* SiSe2 (Ibam), at 4 GPa: DFT (LDA) (remark: without LO-TO splitting) highest Γ-point phonon frequency 509 cm^-1 [measured: SiSe2 (bulk chain structure of edge-sharing tetrahedra, Ibam) at ambient pressure: highest zone-centre phonon = 515 cm⁻¹ (Raman)]
* Fr4ClBr3 (Pm-3m): PET-MAD-S 1.6 (machine-learned potential) (remark: without LO-TO splitting) highest Γ-point phonon frequency 55 cm^-1
* NaK2F3 (I4/mmm): DFT (LDA) (remark: without LO-TO splitting) highest Γ-point phonon frequency 335 cm^-1
* F (Fmmm), at 2 GPa: HSE06+D3 (remark: without LO-TO splitting) highest Γ-point phonon frequency 1104 cm^-1
* Mg3ZnS3Te (R3m): PET-MAD-S 1.6 (machine-learned potential) (remark: without LO-TO splitting) highest Γ-point phonon frequency 335 cm^-1
* AlTaO4 (I41md): DFT-PBEsol (remark: without LO-TO splitting) highest Γ-point phonon frequency 871 cm^-1
* FeAlGe (P4/nmm), applied [110]–[001] shear of +4.5%: DFT-r2SCAN (remark: without LO-TO splitting) highest Γ-point phonon frequency 370 cm^-1
* In2TaAlB8 (P6/mmm): SevenNet-l3i5 (machine-learned potential) (remark: without LO-TO splitting) highest Γ-point phonon frequency 794 cm^-1